{"formula": "KMgSb", "sg": "P4/nmm", "case": "using the KMgBi cell parameters", "xc": "PW91", "shear modulus (VRH average) [GPa]": 12.94, "Hill-averaged Young's modulus [GPa]": 30.91, "C11 [GPa]": 45.70, "C12 [GPa]": 3.64, "C13 [GPa]": 8.54}
{"formula": "ScAlSi2O7", "sg": "C2", "xc": "MACE-MPA-0 (machine-learned potential)", "lowest optical phonon frequency at Γ (imaginary shown as negative) [cm^-1]": 104.5}
{"formula": "Cd3SSe2", "sg": "P-3m1", "case": "at 3 GPa", "xc": "DFT-r2SCAN", "remark": "doubtful: the gap is so narrow that the bands may be crossed or inverted", "computed VBM–CBM gap [eV]": 0.1}
{"formula": "orthorhombic PdSe2", "sg": "Pbca", "xc": "rVV10", "volume [Å3/atom]": 21, "measured": "volume = 21.20 Å³/atom (diffraction)"}
{"formula": "SnSbCl", "sg": "P3m1", "case": "under an applied pressure of 2 GPa", "xc": "PBE+D3(BJ)", "volume [Å3/atom]": 28}
{"formula": "aluminium orthophosphate (AlPO4)", "sg": "I-4", "xc": "r²SCAN+D3(BJ)", "computed min. direct gap [eV]": 6.435}
{"formula": "PtNi3Al4", "sg": "R3", "case": "uniaxial strain ε = +1% along [0001]", "xc": "PET-OMAD-S (machine-learned potential)", "E_strain [meV/atom]": 0.676, "uniaxial stress (+ tensile, − compressive) [GPa]": 1.744}
{"formula": "Ga6N5P", "sg": "Cm", "xc": "PET-MAD-S 1.6 (machine-learned potential)", "volume [Å3/atom]": 13}
{"formula": "WMoN2", "sg": "P3m1", "case": "biaxial ε∥ = -1.5%, (10-10) plane", "xc": "PET-OMAD-S (machine-learned potential)", "volume [Å3/atom]": 10}
{"formula": "beryllium dichloride (BeCl2)", "sg": "P-3m1", "xc": "rSCAN", "remark": "doubtful: it includes the strain energy of another functional's geometry", "relative energy vs. the Ibam polymorph [meV/atom]": 267.2}
{"formula": "Sr2CuCoO6", "sg": "P4/mmm", "case": "uniaxial strain ε = +2% along [100]", "xc": "DFT-PBEsol", "volume [Å3/atom]": 11}
{"formula": "cubic perovskite caesium lead bromide", "case": "uniaxial strain ε = -1.6% along [111]", "xc": "PBE+D3(BJ)", "remark": "without LO-TO splitting", "maximum zone-center phonon frequency (no LO-TO splitting) [cm^-1]": 95}
{"formula": "cubic lead(II) zirconate", "xc": "PET-MAD-S 1.6 (machine-learned potential)", "volume [Å3/atom]": 14, "measured": "PbZrO3 (Pbam): volume = 14.27 Å³/atom (100 K, diffraction)"}
{"formula": "Rb2PdC2", "sg": "P-3m1", "xc": "DFT-HSE06", "computed VBM–CBM gap [eV]": 2.4, "measured": "optical gap = 2.77 eV (at the absorption edge's inflection point, at an unstated temperature, by diffuse reflectance, on a powder)"}
{"formula": "manganese monotelluride (MnTe)", "sg": "P6_3/mmc", "case": "biaxial ε∥ = +1.2%, (0001) plane", "xc": "DFT-PBEsol", "unit cell dimension a [Å]": 4.020, "unit-cell edge length c [Å]": 6.131, "density ρ [g/cc]": 7.065, "mean distance to the closest neighbouring atom [Å]": 2.781, "minimum distance from Mn to its nearest neighbors [Å]": 2.781, "distance from Mn to its farthest first-shell neighbor [Å]": 3.066, "measured": "unstrained MnTe (hexagonal, P63/mmc): density = 6 g/cm³ (298 K); unstrained MnTe (α, NiAs type, P63/mmc): a = 4.13, c = 6.672 Å (175 K)"}
{"formula": "cubic Laves phase ZrMn2", "xc": "DFT-PBE", "volume [Å3/atom]": 14}
{"formula": "WSSe", "sg": "P-3m1", "case": "uniaxial strain ε = +1.5% along [11-20]", "xc": "optB88-vdW", "remark": "without LO-TO splitting", "maximum zone-center phonon frequency (no LO-TO splitting) [cm^-1]": 410, "measured": "WSSe (P3m1): highest zone-centre phonon = 422 cm⁻¹ (film, 1 layer, 10 K, Raman)"}
{"formula": "B6N5P", "sg": "R3", "case": "biaxial ε∥ = -2.4%, (0001) plane", "xc": "GFN1-xTB (tight binding)", "hole effective mass (harmonic mean over directions) [m_e]": 1.001, "E_strain [meV/atom]": 22.25, "average in-plane normal stress (+ tensile, − compressive) [GPa]": -22.69}
{"formula": "LiNbNCl", "sg": "P-6m2", "case": "biaxial ε∥ = +2.4%, (0001) plane", "xc": "optB86b-vdW", "computed VBM–CBM gap [eV]": 0.0}
{"formula": "Ba5As3H", "sg": "P6_3/mcm", "xc": "DFT-PBEsol", "density ρ [g/cc]": 5.310, "mean distance to the closest neighbouring atom [Å]": 3.180, "unit cell dimension a [Å]": 9.397, "unit-cell edge length c [Å]": 7.462, "Ba-site bond distance averaged over the first neighbor shell [Å]": 3.540}
{"formula": "InBP2", "sg": "P3m1", "case": "+3% uniaxial strain along [0001]", "xc": "DFT-r2SCAN", "unit cell dimension a [Å]": 3.620, "unit-cell edge length c [Å]": 6.506, "density ρ [g/cc]": 4.218, "mean distance to the closest neighbouring atom [Å]": 2.153, "minimum distance from B to its nearest neighbors [Å]": 1.985, "distance from B to its farthest first-shell neighbor [Å]": 2.186}
{"formula": "In4GaAl2P7", "sg": "R3m", "case": "uniaxial strain ε = -3% along [11-20]", "xc": "SevenNet-0+D3(BJ) (machine-learned potential)", "E_strain [meV/atom]": 4.956, "uniaxial stress (+ tensile, − compressive) [GPa]": -2.248}
{"formula": "Sr2ZrTiO6", "sg": "P4mm", "xc": "DFT-PBEsol", "relative energy vs. the Amm2 polymorph [meV/atom]": 4.11}
{"formula": "Hf3Zr2N5", "sg": "Immm", "xc": "DFT-PBE", "average DOS within approximately ±0.2 eV of the Fermi level [states/eV per atom]": 0.307}